Li2TiO3 [Immm], (010) surface, 7.9 Å film
functional: MACE-MPA-0 (machine-learned potential)
surface formation energy: 0.49 J m⁻²

OsO2 [P42/mnm], (001) surface, 6.4 Å film
functional: LDA
remark: doubtful: it includes the strain energy of another functional's geometry
surface formation energy: 2.57 J m⁻²

TlSe-type TlInTe2
functional: PBEsol
cell volume per atom: 29.3 Å³ per atom
measured: volume = 32.38 Å³/atom (diffraction)

Zn4Cd8Se3S5Te4 [P1, No. 1]
functional: PET-MAD-S 1.6 (machine-learned potential)
formation energy per atom: -0.72 eV/atom

GeSi2C2Sn [I-4m2, No. 119], substitutional Bi impurity at the Ge site (BiGe), 1 in 5
functional: rSCAN
mean density of states in a window of roughly ±0.4 eV centred on E_F: 0.110 states/eV per atom

MoTi [Cmmm, No. 65], (010) surface, 11.7 Å film
functional: PBE
vacuum work function: 4.57 eV

CsCl-type CsBr [Pm-3m, No. 221], (110) surface, 12.0 Å film
functional: PBEsol
mean nearest-neighbour distance: 3.631 Å
distance between the top and bottom atomic planes of the slab: 8.946 Å
shortest interatomic distance d_min: 3.620 Å

AlInO3 [R-3, No. 148]
functional: LAK
theoretical largest spacing between adjacent energy levels near the Fermi level: 3.622 eV
theoretical energy of the lowest unoccupied state relative to the highest occupied state: 3.622 eV

WGeSi [I4mm], (110) surface, 4.6 Å film
functional: rev-vdW-DF2
mean density of states in a window of roughly ±0.2 eV centred on E_F: 0.882 states/eV per atom

MgO, (10-10) film, about 12 Å thick, with Zn for the outermost Mg
functional: HSE06+D4
theoretical bandgap energy: 3.72 eV

Na4Mg4Sb3P [Cm]
functional: AM05
remark: doubtful: it includes the strain energy of another functional's geometry
energy of mixing ΔE_mix (reference states: NaMgP and NaMgSb, both in space group P63mc): 19.62 meV atom⁻¹

Cd2SeS [Cm, No. 8]
functional: PBEsol+D3
energy of mixing ΔE_mix (reference states: CdSe and CdS, both in space group P63mc): 1.084 meV atom⁻¹